## BN [P-6m2, No. 187], neutral N(i) defect, 48 atoms/cell
rev-vdW-DF2 results
theoretical maximum gap around the Fermi energy: 3.775 eV
theoretical electronic gap between occupied and empty levels: 0.000 eV
experiment: undoped BN (P-6m2): optical gap 6.04 eV (deep-UV cryogenic micro-photoluminescence of the exciton)

## chalcopyrite ZnGeP2, neutral P(Ge) defect, 32 atoms/cell
vdW-DF results
theoretical maximum gap around the Fermi energy: 0.832 eV
theoretical electronic gap between occupied and empty levels: 0.000 eV
experiment: undoped ZnGeP2 (I-42d): band gap 2.0 eV (single crystal, absorption edge and electroreflectance)